CsAsSe2 (Pbca): theory against experiment

Volume: calculated: r²SCAN+rVV10 33.94 Å³/atom | lab: 34.04 Å³/atom (diffraction)